* SrPbCdO₂Cl₂ (Cm): HISS theoretical widest gap near the Fermi level 4.472 eV, theoretical gap between filled and empty levels 4.472 eV
* ZrTi₂Pt₄Si₄ (Imm2): r²SCAN mean distance from Ti to its 6 nearest neighbours 2.827 Å
* (010) In₄GaAsSb₄ surface (Imm2), film thickness 9.0 Å: LDA ionization energy 4.67 eV
* HgSnBi₂, (11-20) film, thickness ≈ 9 Å, indexed as {110} in the underlying cubic cell: HISS (remark: doubtful) density of states within about 0.2 eV of the Fermi level 0.502 states/eV per atom
* Cs₂SnBr₄I₂ (I4/mmm): HSE12 theoretical band gap 2.26 eV; vs lab value: Cs2SnBr4I2 (alloy, Fm-3m): band gap = 1.63 eV (film, from diffuse reflectance spectra)
* Zr₃S (I4̄): LDA (remark: doubtful: it includes the strain energy of another functional's geometry) energy of formation -0.96 eV/atom
* Ca4H7F (P-43m): r²SCAN onset of strong absorption (10 per μm) 4.267 eV, reflectance at 589 nm 10.15 %, refractive index at 589 nm 1.933, extinction coefficient at 589 nm 0.064, refractive index at 193 nm 1.653, extinction coefficient at 193 nm 0.679
* CdZn₅Te₆ (P3m1), neutral Zn interstitial, 36 atoms per supercell: r²SCAN theoretical widest gap near the Fermi level 0.951 eV, theoretical gap between filled and empty levels 0.951 eV
* LiYbPb (P6̄m2): SOGGA (remark: doubtful: it includes the strain energy of another functional's geometry) energy of formation -0.50 eV/atom
* V₄Al₃ (I4/mmm): PBEsol bulk modulus 150 GPa
* (101) K₂RuCl₄Br₂ surface (I4/mmm), film thickness 11.4 Å: PBEsol net moment 0.22 μB/atom
* (0001) Sc₄Rh₂Ga surface (R3̄m), film thickness 21.8 Å: PBEsol theoretical band gap 0.00 eV
* ZrTa3Ga2 (Fmm2), (110) surface, 4.5 Å film: HSE06 (remark: doubtful: it includes the strain energy of another functional's geometry) surface energy 2.14 J/m2
* α-Mg₂C₃: DD-r2SCANH theoretical widest gap near the Fermi level 3.035 eV, theoretical gap between filled and empty levels 3.035 eV
* In₃AlAsSb₃ (C2), neutral Al interstitial, 48-atom supercell, referenced to the pure elements: PET-OMAD-S (machine-learned potential) defect formation energy 1.23 eV
* BaCo2N2, (101) film, about 8 Å thick (on the ordered crystal's own axes), with Cu for the outermost Co: HSE06 (remark: doubtful) theoretical band gap 1.42 eV
* Ga2Al4N5As (Cm), neutral N vacancy (site 3 of 5), 24-atom cell: LDA density of states within about 0.4 eV of the Fermi level 0.129 states/eV per atom
* Ba₄SiBr₄ (P1̄): PBEsol volume 42.0 Å³/atom
* LaBiIn₂O₆ (Pmn2₁): MACE-MPA-0 (machine-learned potential) volume 14.3 Å³/atom
* cubic perovskite BaMoO₃, Te replacing Mo, with 12.5% tellurium: r²SCAN (remark: doubtful: the cell's symmetry or starting geometry may have kept it from a lower structure) density of states within about 0.4 eV of the Fermi level 0.374 states/eV per atom
* (001) Nb₂Mo surface (I4/mmm), film thickness 19.4 Å: WC density of states within about 0.2 eV of the Fermi level 1.022 states/eV per atom
* Mg₂Hg₆SeSTe₆ (Pm): HSEsol (remark: doubtful: it includes the strain energy of another functional's geometry) energy of mixing from MgHg3SeTe3 and MgHg3STe3 in the R3m structure -0.912 meV/atom
* Rb₂AlGaSe₃S (P1): r²SCAN bulk modulus 16 GPa
* OsRuFe₂P₄ (Pm): HSE06 (remark: doubtful) energy of formation -0.36 eV/atom